CuC3H6S3I (P-1): theory against experiment

Volume. Calculations give 14.62 Å³/atom with r2SCAN+rVV10. Measurements give 15.49 Å³/atom (293 K, diffraction).